Computed values

[HSE06] CaMgTl2Al in I-4m2: electronic DOS in a window of about ±0.2 eV centered on the Fermi energy = 0.209 states/eV per atom
[r²SCAN-L] LiTiNO in Pmmn: calculated minimum direct energy gap = 1.283 eV
[PET-OMat-S (machine-learned potential)] Mg4Sc2N in I4/mmm: elastic stiffness c44 = 33.41 GPa, ν_VRH = 0.253, longitudinal acoustic velocity (polycrystalline average) = 6.525 km s⁻¹, transverse wave speed cT in a polycrystalline solid = 3.754 km s⁻¹, elastic-constant Debye temperature TD = 448.6 K
[PET-OMat-S (machine-learned potential)] CoNi2Cd in P4/mmm: elastic stiffness c44 = 77.73 GPa, ν_VRH = 0.332, longitudinal acoustic velocity (polycrystalline average) = 4.836 km s⁻¹, transverse wave speed cT in a polycrystalline solid = 2.424 km s⁻¹, elastic-constant Debye temperature TD = 343.8 K
[DD-r²SCANH] CrFCl2 in Immm, biaxially strained by -1% in the (001) plane: calculated energy band gap = 4.3 eV
[rev-vdW-DF2] POI3 in Pmn21, uniaxial [001] strain of +1%: strain-induced change in total energy = 0.029 meV atom⁻¹, uniaxial stress (+ tensile, − compressive) = 0.074 GPa
[MACE-MPA-0 (machine-learned potential)] PuAl3 in Pm-3m (remark: not the ground state): longitudinal acoustic velocity (polycrystalline average) = 4.754 km s⁻¹, transverse wave speed cT in a polycrystalline solid = 2.960 km s⁻¹, elastic-constant Debye temperature TD = 360.9 K
[HSE06] SrYMg4Pt2 in Amm2: electronic DOS in a window of about ±0.2 eV centered on the Fermi energy = 0.455 states/eV per atom
[SevenNet-0 (machine-learned potential)] Mg4Zr4NiPd7 in Cm: lowest optical phonon frequency at Γ (imaginary shown as negative) = 47.94 cm⁻¹
[PET-OMAD-S (machine-learned potential)] Ga3Al5PAs7 in Pm, uniaxial [001] strain of -0.8%: strain-induced change in total energy = 0.494 meV atom⁻¹, uniaxial stress (+ tensile, − compressive) = -0.894 GPa
[PBEsol] D019 Fe3Ga: net magnetization = 1.6 μB/atom
[r2SCAN] RuP in Pnma, at 4 GPa: longest P–neighbour distance in the first coordination sphere = 2.723 Å, relative volume change = -1.869 %
[rSCAN] HfNb3N2 in P4mm, using the HfW3N2 cell parameters: calculated energy band gap = 0.0 eV
[PET-OMat-S (machine-learned potential)] TiZrNbN2 in R3m: formation energy from the elements = -1.4 eV per atom
[TM] AuCu5 in Pmmn: electronic DOS in a window of about ±0.4 eV centered on the Fermi energy = 0.305 states/eV per atom
[HSEsol] EuSe2 in P4/nmm, on the lattice of LaSe2: net magnetization = 2.1 μB/atom; vs experiment: unstrained EuSe2 (tetragonal, I4/mcm): saturation moment per atom = 2.333 μB (single crystal, in a saturating field, 2 K, isothermal magnetisation)